Calculated properties

Formula, Space group, Method, Remark, Result, experiment
BaTa2V2O11, R-3m, r2SCAN shifted to the HSE06 gap, -, static index of refraction (electronic only) 2.00; clamped-ion dielectric permittivity ε(∞) 4.01; RI at 589 nm 2.06; Δn (long-wavelength limit) 0.016; birefringence Δn at 589 nm 0.011; Abbe no. 23, -
BeHI, Cmc2_1, r2SCAN+rVV10 shifted to the HSE06 gap, -, static index of refraction (electronic only) 1.99; clamped-ion dielectric permittivity ε(∞) 3.95; RI at 589 nm 2.04; Δn (long-wavelength limit) 0.251; birefringence Δn at 589 nm 0.278; Abbe no. 27, -
C3H7NO2S, P21/c, r2SCAN+rVV10 shifted to the HSE06 gap, -, static index of refraction (electronic only) 1.64; clamped-ion dielectric permittivity ε(∞) 2.70; RI at 589 nm 1.66; Δn (long-wavelength limit) 0.066; birefringence Δn at 589 nm 0.070; Abbe no. 48, -
Li5AgSe3, C2/c, r2SCAN shifted to the HSE06 gap, -, static index of refraction (electronic only) 2.20; clamped-ion dielectric permittivity ε(∞) 4.84; RI at 589 nm 2.32; Δn (long-wavelength limit) 0.023; birefringence Δn at 589 nm 0.049; Abbe no. 11, -
Bi3S4Cl, C2/m, r2SCAN shifted to the HSE06 gap+SOC, -, static index of refraction (electronic only) 3.77; clamped-ion dielectric permittivity ε(∞) 14.2; RI at 589 nm 4.48; Δn (long-wavelength limit) 0.287; birefringence Δn at 589 nm 0.537; direct-transition absorption onset at α = 1 × 10⁴ cm⁻¹ 0.81 eV, -
NaAgC2, P4/mmm, r2SCAN shifted to the HSE06 gap, -, static index of refraction (electronic only) 1.99; clamped-ion dielectric permittivity ε(∞) 3.96; RI at 589 nm 2.09; Δn (long-wavelength limit) 0.405; birefringence Δn at 589 nm 0.442; direct-transition absorption onset at α = 1 × 10⁴ cm⁻¹ 3.61 eV, -
Cu2ScInO4, P-3m1, r2SCAN shifted to the HSE06 gap, -, static index of refraction (electronic only) 2.11; clamped-ion dielectric permittivity ε(∞) 4.45; RI at 589 nm 2.19; Δn (long-wavelength limit) 0.153; birefringence Δn at 589 nm 0.190; direct-transition absorption onset at α = 1 × 10⁴ cm⁻¹ 3.53 eV, -
K2Sm2IrO7, R-3c, r2SCAN shifted to the HSE06 gap, -, static index of refraction (electronic only) 2.27; clamped-ion dielectric permittivity ε(∞) 5.16; RI at 589 nm 3.03; Δn (long-wavelength limit) 0.093; birefringence Δn at 589 nm 0.150; direct-transition absorption onset at α = 1 × 10⁴ cm⁻¹ 2.06 eV, -
C15H14BrN3O2S, P-1, r2SCAN+rVV10 shifted to the HSE06 gap, -, static index of refraction (electronic only) 1.90; clamped-ion dielectric permittivity ε(∞) 3.61; RI at 589 nm 2.02; Δn (long-wavelength limit) 0.476; birefringence Δn at 589 nm 0.654; Abbe no. 7.9, -
Pb2ZrTiO6, P4mm, r2SCAN shifted to the HSE06 gap, -, static index of refraction (electronic only) 2.36; clamped-ion dielectric permittivity ε(∞) 5.58; RI at 589 nm 2.45; Δn (long-wavelength limit) 0.003; birefringence Δn at 589 nm 0.008; Abbe no. 21, "PbZr0.5Ti0.5O3 (alloy, P4mm): refractive index 2.54 (film, ellipsometry at 633 nm); PbZr0.5Ti0.5O3 (perovskite, P4mm): electronic permittivity 5.64 (film, spectroscopic ellipsometry)"
TlPbI2Br, Cmcm, r2SCAN+rVV10 shifted to the HSE06 gap, -, static index of refraction (electronic only) 2.42; clamped-ion dielectric permittivity ε(∞) 5.86; RI at 589 nm 2.61; Δn (long-wavelength limit) 0.160; birefringence Δn at 589 nm 0.222; Abbe no. 9.7, -
RhPTe, Pca2_1, r2SCAN shifted to the HSE06 gap, -, static index of refraction (electronic only) 4.27; clamped-ion dielectric permittivity ε(∞) 18.2; RI at 589 nm 5.61; Δn (long-wavelength limit) 0.182; birefringence Δn at 589 nm 0.232; direct-transition absorption onset at α = 1 × 10⁴ cm⁻¹ 1.69 eV, -
RbMgBe3F9, P-6c2, r2SCAN shifted to the HSE06 gap, -, static index of refraction (electronic only) 1.34; clamped-ion dielectric permittivity ε(∞) 1.80; RI at 589 nm 1.34; Δn (long-wavelength limit) 0.003; birefringence Δn at 589 nm 0.003; Abbe no. 140, -
Cr3TeI6Cl, P3m1, r2SCAN+U+rVV10 shifted to the HSE06 gap, -, static index of refraction (electronic only) 2.65; clamped-ion dielectric permittivity ε(∞) 7.01; RI at 589 nm 3.51; Δn (long-wavelength limit) 0.148; birefringence Δn at 589 nm 0.331; direct-transition absorption onset at α = 1 × 10⁴ cm⁻¹ 1.84 eV, -
Sn4GeTe4Se, R3m, r2SCAN shifted to the HSE06 gap+SOC, -, static index of refraction (electronic only) 6.51; clamped-ion dielectric permittivity ε(∞) 42.4; RI at 589 nm 5.18; Δn (long-wavelength limit) 0.433; birefringence Δn at 589 nm 0.598; direct-transition absorption onset at α = 1 × 10⁴ cm⁻¹ 0.30 eV, -
SBr3Cl, Pmn2_1, r2SCAN+rVV10 shifted to the HSE06 gap, -, static index of refraction (electronic only) 2.33; clamped-ion dielectric permittivity ε(∞) 5.45; RI at 589 nm 2.57; Δn (long-wavelength limit) 0.773; birefringence Δn at 589 nm 1.053; Abbe no. 6.6, -
C11H19ClNNbOSi, P-1, r2SCAN+rVV10 shifted to the HSE06 gap, -, static index of refraction (electronic only) 1.74; clamped-ion dielectric permittivity ε(∞) 3.03; RI at 589 nm 1.78; Δn (long-wavelength limit) 0.149; birefringence Δn at 589 nm 0.169; Abbe no. 29, -
Li2Sr2AsP, P-6m2, r2SCAN shifted to the HSE06 gap, -, static index of refraction (electronic only) 2.68; clamped-ion dielectric permittivity ε(∞) 7.16; RI at 589 nm 3.20; Δn (long-wavelength limit) 0.221; birefringence Δn at 589 nm 0.704; direct-transition absorption onset at α = 1 × 10⁴ cm⁻¹ 2.10 eV, -
barium phosphide (Ba3P2), P-3m1, r2SCAN+rVV10 shifted to the HSE06 gap, -, static index of refraction (electronic only) 2.83; clamped-ion dielectric permittivity ε(∞) 8.00; RI at 589 nm 3.15; Δn (long-wavelength limit) 0.143; birefringence Δn at 589 nm 0.369; direct-transition absorption onset at α = 1 × 10⁴ cm⁻¹ 1.09 eV, -
cubic praseodymium aluminate, -, r2SCAN shifted to the HSE06 gap, 4f levels left out, static index of refraction (electronic only) 2.02; clamped-ion dielectric permittivity ε(∞) 4.09; RI at 589 nm 2.05; Abbe no. 45; direct-transition absorption onset at α = 1 × 10⁴ cm⁻¹ 5.82 eV; calculated E_onset − Eg 1.48 eV, -
Sr2LaPaN4, P2/m, r2SCAN shifted to the HSE06 gap, -, static index of refraction (electronic only) 2.55; clamped-ion dielectric permittivity ε(∞) 6.48; RI at 589 nm 2.88; Δn (long-wavelength limit) 0.173; birefringence Δn at 589 nm 0.234; direct-transition absorption onset at α = 1 × 10⁴ cm⁻¹ 2.01 eV, -
LiThAsO, P4/nmm, r2SCAN shifted to the HSE06 gap, -, static index of refraction (electronic only) 3.02; clamped-ion dielectric permittivity ε(∞) 9.13; RI at 589 nm 3.46; Δn (long-wavelength limit) 0.313; birefringence Δn at 589 nm 0.388; direct-transition absorption onset at α = 1 × 10⁴ cm⁻¹ 1.31 eV, -
Hg3ZrS2Cl6, P21/c, r2SCAN+rVV10 shifted to the HSE06 gap, -, static index of refraction (electronic only) 2.14; clamped-ion dielectric permittivity ε(∞) 4.58; RI at 589 nm 2.23; Δn (long-wavelength limit) 0.115; birefringence Δn at 589 nm 0.132; Abbe no. 18, -
Na2MgSiO4, Pc, r2SCAN shifted to the HSE06 gap, -, static index of refraction (electronic only) 1.53; clamped-ion dielectric permittivity ε(∞) 2.35; RI at 589 nm 1.55; Δn (long-wavelength limit) 0.007; birefringence Δn at 589 nm 0.007; Abbe no. 60, Na2MgSiO4 (isometric): refractive index 1.523 (at 589 nm)
UO2(H2AsO4)2·H2O, C2/c, r2SCAN+rVV10 shifted to the HSE06 gap, -, static index of refraction (electronic only) 1.72; clamped-ion dielectric permittivity ε(∞) 2.96; RI at 589 nm 1.74; Δn (long-wavelength limit) 0.125; birefringence Δn at 589 nm 0.122; Abbe no. 49, -
Bi(IO3)3, P2_1/c, r2SCAN shifted to the HSE06 gap, -, static index of refraction (electronic only) 2.11; clamped-ion dielectric permittivity ε(∞) 4.46; RI at 589 nm 2.18; Δn (long-wavelength limit) 0.107; birefringence Δn at 589 nm 0.118; Abbe no. 23, -
C12H22N10O8, P-1, r2SCAN+rVV10 shifted to the HSE06 gap, -, static index of refraction (electronic only) 1.76; clamped-ion dielectric permittivity ε(∞) 3.11; RI at 589 nm 1.84; Δn (long-wavelength limit) 0.393; birefringence Δn at 589 nm 0.526; Abbe no. 11, -
IrAsSe, Pca21, r2SCAN shifted to the HSE06 gap, -, static index of refraction (electronic only) 3.67; clamped-ion dielectric permittivity ε(∞) 13.5; RI at 589 nm 4.17; Δn (long-wavelength limit) 0.014; birefringence Δn at 589 nm 0.029; direct-transition absorption onset at α = 1 × 10⁴ cm⁻¹ 2.67 eV, -
C4H14I6N2Pb, P2_1/c, r2SCAN shifted to the HSE06 gap+SOC, -, static index of refraction (electronic only) 2.09; clamped-ion dielectric permittivity ε(∞) 4.37; RI at 589 nm 2.28; Δn (long-wavelength limit) 0.115; birefringence Δn at 589 nm 0.145; direct-transition absorption onset at α = 1 × 10⁴ cm⁻¹ 2.00 eV, -
LuTa3O9, P21/m, r2SCAN shifted to the HSE06 gap, -, static index of refraction (electronic only) 2.14; clamped-ion dielectric permittivity ε(∞) 4.58; RI at 589 nm 2.19; Δn (long-wavelength limit) 0.066; birefringence Δn at 589 nm 0.077; Abbe no. 31, -
KV(HPO3)2, Cmc2_1, r2SCAN+U shifted to the HSE06 gap, -, static index of refraction (electronic only) 1.65; clamped-ion dielectric permittivity ε(∞) 2.73; RI at 589 nm 1.67; Δn (long-wavelength limit) 0.075; birefringence Δn at 589 nm 0.087; Abbe no. 36, -
Cs3Rb2NaAs2, P3m1, r2SCAN+rVV10 shifted to the HSE06 gap, -, static index of refraction (electronic only) 2.72; clamped-ion dielectric permittivity ε(∞) 7.37; RI at 589 nm 3.14; Δn (long-wavelength limit) 0.103; birefringence Δn at 589 nm 0.900; direct-transition absorption onset at α = 1 × 10⁴ cm⁻¹ 0.76 eV, -